DFT results

Formula, Symmetry, Case, Functional, Remark, Highest phonon wavenumber at q = 0 (without LO–TO splitting) [cm-1], observed
Au1 Cd1 Cs1 Te2, Cmme, -, PBEsol, without LO-TO splitting, 195, -
BaRhZn2, R3m, -, PET-MAD-S 1.6 (machine-learned potential), without LO-TO splitting, 206, -
zinc-blende HgSe, F-43m, -, PBEsol+D3(BJ), without LO-TO splitting, 137, "highest zone-centre phonon 133 cm⁻¹ (90 K, Raman scattering)"
C1 N1 Ta1 Ti1, Pmn2₁, -, PBEsol, without LO-TO splitting, 749, -
SnPb3STe3, Pmm2, -, PBEsol, without LO-TO splitting, 198, -
calcium metavanadate, C2/m, under uniaxial strain of +0.5% in the [001] direction, PBEsol, without LO-TO splitting, 996, "unstrained CaV2O6 (C2/m): highest zone-centre phonon 958 cm⁻¹ (powder, Raman spectroscopy)"
MoAl, P4/nmm, -, PBEsol, without LO-TO splitting, 360, -
F6 K2 Mg1 Zn1, Fm3̄m, -, HSE06, without LO-TO splitting, 516, -
Eu1 In2 Mg6, P4/mmm, -, PET-OMat-S (machine-learned potential), without LO-TO splitting, 236, -
Cd5 Hg1 S4 Te2, P3m1, -, PET-OMat-S (machine-learned potential), without LO-TO splitting, 273, -
O1 S1 Sb1, I4/mmm, under uniaxial strain of -2% in the [110] direction, r2SCAN, without LO-TO splitting, 522, -
beta-Ti3Au, Pm-3n, -, LDA, without LO-TO splitting, 312, -